Computed values

Compound & Space group & Case & Theory & Result & experimental value \\
\hline
zinc-blende AlAs & F-43m & - & PBE & ν_VRH 0.253; vL (polycrystal) 5.789 km s⁻¹; transverse wave speed cT in a polycrystalline solid 3.329 km s⁻¹; Debye temperature ΘD from the average sound velocity 384.0 K & Poisson's ratio 0.3 (zincblende), longitudinal speed of sound 5.7 km/s (approximate, derived from GaAs/AlAs superlattice line frequencies with elastic model, along growth axis, Raman folded acoustic phonons), Debye temperature 400 K (sphalerite) \\
PtNi4La & Cmmm, orthorhombic & - & r2SCAN & density of electronic states g(E) within roughly 0.4 eV on either side of the Fermi level 0.836 states/eV per atom; spin polarization near the Fermi level -54.15 %; largest local spin magnetic moment μ_spin 0.539 μ_B & - \\
BN & P-6m2 & sheet, 1 layer & HSEsol & calculated band gap Eg 5.7 eV & BN (P-6m2): optical gap 5.83 eV (film, 1 layer, UV-vis absorption) \\
CoMgF4 & Cmmm, orthorhombic & - & PBE+U & magnetic moment per atom 0.5 μB/atom & - \\
Ge3Si3N8 & R3, rhombohedral & neutral Va_N defect (next to 3 Si), 28-atom supercell, referenced to the pure elements & MACE-MPA-0 (machine-learned potential) & formation energy E_f 4.2 eV & - \\
SnZnMgGeN4 & P1, triclinic & - & HSE06@PBE & calculated band gap Eg 2.3 eV & - \\
AgPtSr2As2 & P-6m2, hexagonal & (11-20) facet, 6.5 Å thick & PBEsol & mean nearest-neighbour (NN) spacing 2.669 Å; z_max − z_min of the slab's atomic positions 4.845 Å; shortest nearest-neighbor distance 2.408 Å & - \\
Al2Ga2P3As & Amm2, orthorhombic & neutral P_As defect, periodic cell with 32 atoms & HSE06@PBE & calculated maximum bandgap in the neighbourhood of the Fermi energy 2.096 eV; calculated ε(lowest unoccupied) − ε(highest occupied) 2.096 eV & - \\